At the WC level, zincblende SiGe [F-43m, no. 216] (-1.6% biaxial strain in the (110) plane) shows a cell volume per atom of 20.9 Å³/atom.
At the EAM (force field) level, MoCoAl10 [R-3, no. 148] (remark: doubtful: it relaxed to a cell whose proportions differ from the given one's by over 8%) shows a cell volume per atom of 16.3 Å³/atom.
According to RPBE, TiWAl [P-6m2, no. 187] (at 5 GPa) has a cell volume per atom of 15.8 Å³/atom.
At the LDA level, MnPtS2 [P-3m1] (remark: not the ground state) shows a cell volume per atom of 14.2 Å³/atom.
At the PET-OMat-S+D3(BJ) (machine-learned potential) level, Mg2PBr [R3m, no. 160] shows a cell volume per atom of 26.4 Å³/atom.
At the SevenNet-l3i5 (machine-learned potential) level, PtCoGe2 [Pmc2_1, no. 26] shows a cell volume per atom of 14.9 Å³/atom.
According to PBE+D2, antifluorite lithium telluride [Fm-3m, no. 225] has a cell volume per atom of 22.3 Å³/atom. Experimentally, it has a volume of 22.93 Å³/atom (diffraction).
At the PBE+D3(BJ) level, ZrSeTe [R3m, no. 160] shows a cell volume per atom of 27.0 Å³/atom.